DFT results

r2SCAN+D3(BJ) predicts that Al4HgIn3Zn4 in I4mm, #107 has a heat of formation of 0.07 eV/atom.
DFT (PBEsol) predicts that Pt6W3Cr2V in C2/m, #12 has a heat of formation of -0.25 eV/atom.
DFT (PBEsol) predicts that Hf4C3N in Pm-3m, #221 has a heat of formation of -1.28 eV/atom.
DFT (PBEsol) predicts that MgZn3O4 in Pmmm has a heat of formation of -1.74 eV/atom.
BEEF-vdW predicts that GaIn4PAs4 in R3m, #160 has a heat of formation of -0.23 eV/atom.
MS2 predicts that Ba6Se3Te2S in C2/m (remark: doubtful: it includes the strain energy of another functional's geometry) has a heat of formation of -2.10 eV/atom.
DFT (r2SCAN) predicts that Ta2SiGe in Amm2, #38 has a heat of formation of -0.21 eV/atom.
PET-OMAD-S (machine-learned potential) gives Zr5Zn in P-62m a heat of formation of -0.05 eV/atom.
rSCAN predicts that B2 GaRh in Pm-3m, #221 has a heat of formation of -0.73 eV/atom. Experimentally, GaRh (Pm-3m) has a formation enthalpy of -146 kJ/mol (give or take 0.024, by direct synthesis calorimetry).
MS-B86bl gives Zr3ON in R32, #155 (remark: doubtful: it includes the strain energy of another functional's geometry) a heat of formation of -1.73 eV/atom.
DFT (LDA) gives Hg2STe in I-42d, #122 a heat of formation of -0.27 eV/atom.
hybrid DFT (HSE06) predicts that Au2GeSSe2 in Cmc21, #36 (remark: doubtful: it relaxed to a cell whose proportions differ from the given one's by over 8%) has a heat of formation of -0.21 eV/atom.
DFT (PBEsol) predicts that CuRu2Nb in P4/mmm, #123 has a heat of formation of -0.08 eV/atom.
PET-MAD-S 1.6 (machine-learned potential) gives IrTaV2 in P42/mmc, #131 a heat of formation of -0.45 eV/atom.
hybrid DFT (HSE06) gives Al2ScSi in I-4m2, #119 (remark: doubtful: it includes the strain energy of another functional's geometry) a heat of formation of -0.41 eV/atom.
SCAN+rVV10 gives AgK5O2S in P4/mmm, #123 a heat of formation of -1.19 eV/atom.
DFT (LDA) predicts that V2PtS4Se2 in C2/m, #12 (remark: doubtful: it includes the strain energy of another functional's geometry) has a heat of formation of -0.76 eV/atom.
SCAN gives HgMgLi2Sb2 in P-4m2, #115 (remark: doubtful: it includes the strain energy of another functional's geometry) a heat of formation of -0.47 eV/atom.
DFT (PBEsol) gives GaAlPd2Te8 in P-1, #2 a heat of formation of -0.29 eV/atom.
RPA@PBEsol gives antiperovskite InCo3N (remark: doubtful: it includes the strain energy of another functional's geometry) a heat of formation of 0.03 eV/atom.
LAK predicts that PbGe2SSe2 in P-3m1, #164 (remark: doubtful: it includes the strain energy of another functional's geometry) has a heat of formation of -0.19 eV/atom.
DFT (PBEsol) gives NiRuMo2 in Cmmm, #65 a heat of formation of 0.02 eV/atom.
DFT (r2SCAN) gives InK2CsCl6 in R3, #146 a heat of formation of -1.93 eV/atom.
hybrid DFT (HSE06) gives LaTaC2 in R-3m a heat of formation of -0.26 eV/atom.
DFT (PBEsol) predicts that Li2K2SSe in P4mm, #99 has a heat of formation of -1.24 eV/atom.
DFT (LDA) predicts that CuTl2SbS4 in I-42m, #121 has a heat of formation of -0.17 eV/atom.
DFT (r2SCAN) gives TiWTa2C4 in Amm2, #38 a heat of formation of -0.27 eV/atom.
BEEF-vdW gives GaZnTi6 in Pm-3, #200 a heat of formation of -0.20 eV/atom.
DFT (PBEsol) predicts that PbNa2GeSe4 in Cm, #8 has a heat of formation of -0.68 eV/atom.
MACE-MPA-0 (machine-learned potential) gives InCs3P2 in Ibam, #72 a heat of formation of -0.36 eV/atom.
DFT (PBEsol) gives TiRhAl2 in P-6m2 a heat of formation of -0.52 eV/atom.
PET-OMat-S (machine-learned potential) predicts that GeSi6C in P3m1, #156 has a heat of formation of 0.28 eV/atom.